With optB86b-vdW, we obtain for AuAg₃Se₂ (R32) (+1% strain applied along the [112̄0] axis) an average DOS within approximately ±0.2 eV of the Fermi level of 0.067 states/eV per atom.
Calculations on CsBrF₆ (R3̄m) ((112̄0) biaxial strain, ε = +2.25%) with SG4 (remark: without LO-TO splitting) yield an ω_max(Γ) of 548 cm⁻¹. As measured, unstrained CsBrF6 (R-3) has a highest zone-centre phonon of 562 cm⁻¹ (powder, Raman).
With DFT-r2SCAN, we obtain for PbCo₂La₂Si (P4mm) (lattice fixed to that of La₂Co₂GeSi) a mean distance to the closest neighbouring atom of 2.578 Å and an avg. NN distance at the Pb site (4 neighbors) of 2.591 Å.
With rev-vdW-DF2, we obtain for Au3Sn2In (P-6m2) a formation energy from the elements of 0.0 eV/atom.